DFT results

Task: estimate the r²SCAN result for BaLa<sub>3</sub>O<sub>2</sub> (barium lanthanum oxide) in R-3m.
Answer: density 6.14 g/cm³, cohesive energy 5.08 eV/atom and states at Fermi level 0.53 per eV per atom

Task: estimate the PBEsol with the coupling to phonons result for RhIrAl2 in Fm-3m.
Answer: Sommerfeld coefficient γ 4.16 mJ/(mol K²)

Task: estimate the r²SCAN result for YSnSbO6 in P321.
Answer: mean electron effective mass 0.38 electron masses

Q: What does r²SCAN give for CaZr<sub>3</sub>P<sub>4</sub> (calcium zirconium phosphide) in R-3m?
A: The density is 4.59 g/cm³, the cohesive energy is 5.60 eV/atom and the states at Fermi level is 0.29 per eV per atom.

Q: What does r²SCAN, for one domain at 0 K give for SrBr2 in Pmn21?
A: The size of the longitudinal piezoelectric coefficient d along c is 1.0 pC/N.

Task: estimate the r²SCAN+rVV10 result for InTe (indium telluride) in P6<sub>3</sub>/mmc.
Answer: volume 35.6 Å³ per atom
When InTe (Fm-3m) is measured, the volume is 29.22 Å³/atom (diffraction).

Task: estimate the r²SCAN result for ordered Ta<sub>0.5</sub>Nb<sub>0.5</sub>C in P6<sub>3</sub>/mmc.
Answer: density 11.10 g/cm³, cohesive energy 8.02 eV/atom and states at Fermi level 0.224 per eV per atom

Q: What does HSE give for K<sub>2</sub>NiS<sub>2</sub> (potassium nickel sulfide) in Immm?
A: The calculated band gap is 2.60 eV.